Ta2V3Cr (space group R-3m) was studied in r2SCAN (remark: without LO-TO splitting), where its top zone-centre optical mode equals 395 cm⁻¹.
Within WC, MgRhNiIn (space group F4̄3m, #216) (remark: without LO-TO splitting) is found to have a top zone-centre optical mode of 293 cm⁻¹.
Within r2SCAN, stannite Cu₂CdSnSe₄ (ε_[001] = +3%, uniaxial) (remark: without LO-TO splitting) is found to have a top zone-centre optical mode of 226 cm⁻¹.
Measurements on ZnTe (zinc blende, F-43m) find a highest zone-centre phonon of 177 cm⁻¹ (single crystal, 300 K, off-resonance Raman). ZnTe (space group P3m1, #156) was studied in PBEsol (remark: without LO-TO splitting), where its top zone-centre optical mode equals 203 cm⁻¹.
RbBe₂F₅ (space group C2, #5) (sheared by +6.75% between the [001] and [010] axes) was studied in r2SCAN (remark: without LO-TO splitting), where its top zone-centre optical mode equals 971 cm⁻¹.
Within r2SCAN, BaVNiP₂ (space group I4̄m2, #119) (remark: without LO-TO splitting) is found to have a top zone-centre optical mode of 410 cm⁻¹.
Mg3RuNi2In3 (space group P-62m) was studied in MACE-MPA-0 (machine-learned potential) (remark: without LO-TO splitting), where its top zone-centre optical mode equals 268 cm⁻¹.
ordered SnSe₀.₂Te₀.₈ (space group R3̄m, #166) was studied in SevenNet-0 (machine-learned potential) (remark: without LO-TO splitting), where its top zone-centre optical mode equals 147 cm⁻¹.
Within rVV10, SnB2O3Br2 (space group P31m) (remark: without LO-TO splitting) is found to have a top zone-centre optical mode of 1077 cm⁻¹.
GaPTe₂ (space group R3̄m, #166) was studied in PET-OMat-S (machine-learned potential) (remark: without LO-TO splitting), where its top zone-centre optical mode equals 200 cm⁻¹.
Cr₂AlB (space group P6₃/mmc, #194) was studied in PET-OMat-S (machine-learned potential) (remark: without LO-TO splitting), where its top zone-centre optical mode equals 690 cm⁻¹.
Within PBEsol, In₅Al₂As₅P₂ (space group R3m, #160) (remark: without LO-TO splitting) is found to have a top zone-centre optical mode of 373 cm⁻¹.